| crystal | space group | system | theory | theoretical band gap [eV] | lab value |
|---|---|---|---|---|---|
| InN2Sc | R3m | - | rev-vdW-DF2 | 0.9 | - |
| NaIO2F2 | Cmcm | +2.4% biaxial strain in the (010) plane, other dimensions held | SCAN | 4.7 | - |
| Br4K2Pt | P4/mmm | biaxially strained by +2.4% in the (001) plane | DFT-PBEsol | 1.4 | - |
| Al2PAs | R3m | - | vdW-DF-cx | 1.3 | - |
| TiP | P-6m2 | - | DFT-r2SCAN | 0.0 | - |
| BaMgO4V | I4mm | - | DFT (LDA) | 0.0 | - |
| AlVZn2 | P4/mmm | - | DFT (LDA) | 0.0 | - |
| Co3In2O2 | R-3m | - | DFT-r2SCAN | 0.0 | - |
| Hf3P2S3 | P-62m | ε_[11-20] = +3.6%, uniaxial | DFT-PBEsol | 0.0 | - |
| Al2AsSb | R3m | sheared by +1.2% between the [0001] and [1-100] axes | DFT-PBEsol | 0.4 | - |
| SnCdS2 | - | sheet | HSE06@PBE | 2.5 | - |
| CdO2Sn | P4mm | - | PBEsol+D3 | 0.5 | - |
| MnPb | P213 | - | SCAN | 0.0 | - |
| AlB2N3 | Amm2 | pressurized to 1 GPa | PBE+D3 | 2.2 | - |
| Cd2HgMgS4 | Cm | - | HSE06@PBE | 2.0 | - |
| ScAlN2 | P4/mmm | - | GW (G0W0@PBE) | 1.6 | - |
| tetragonal HfO2 | - | - | GW (G0W0@LDA) | 6.5 | HfO2 (phase not stated): band gap 5.6 eV (approximate, gate dielectric) |
| GeO7Sc2Si | Cm | biaxially strained by +0.8% in the (010) plane | r2SCAN+rVV10 | 4.9 | - |
| SSe7W4 | P3m1 | - | optB88-vdW | 0.7 | - |
| TeY | P-6m2 | under biaxial strain of +2.25% in the (0001) plane, other dimensions fixed | DFT-PBEsol | 0.0 | unstrained TeY (Fm-3m): band gap 0 eV (a metal, no gap) |
| A15 PtV3 | Pm-3n | biaxially strained by +3% in the (110) plane | DFT-PBEsol | 0.0 | unstrained PtV3 (Pm-3n): band gap 0 eV (a metal, no gap) |
| cubic SrF2 | Fm-3m | - | BLYP | 6.6 | - |
| AlAs5In4 | Cm | - | DFT-PBEsol | 0.0 | - |
| AlIn5N6 | P-6m2 | - | PBEsol+D3(BJ) | 0.0 | - |